First-principles data

Q: What does r²SCAN give for europium yttrium beryllium fluoride (EuYBeF7) [R3]?
A: The calculated least direct gap is 1.82 eV.

Task: estimate the optB86b-vdW result for IrSeI [F-43m].
Answer: calculated least direct gap 0.94 eV

Task: estimate the r²SCAN result for NaPO3 (sodium metaphosphate) [C2/c].
Answer: volume 11.8 Å³/atom
In the lab, NaPO3 (P21/c) shows a volume of 13.12 Å³/atom (diffraction).

Task: estimate the GGA-PBE result for KBF4 (potassium fluoroborate) [F-43m].
Answer: volume 16.9 Å³/atom
When KBF4 (Pnma) is measured, the volume is 13.97 Å³/atom (diffraction).